Simulation summary

When Cl5PbTl3 [No. 76] is calculated with r2SCAN+rVV10, the atomic volume is 28.5 Å^3/atom. Measurements on it find a volume of 29.56 Å³/atom (diffraction). We ran r2SCAN+rVV10 on BeGdRbS3 [No. 63] and found that its atomic volume is 24.6 Å^3/atom. We ran r2SCAN on Au2IrSn4 [No. 12] and found that its atomic volume is 22.7 Å^3/atom. We ran r2SCAN on FeKLuS3 [No. 8] and found that its atomic volume is 24.5 Å^3/atom.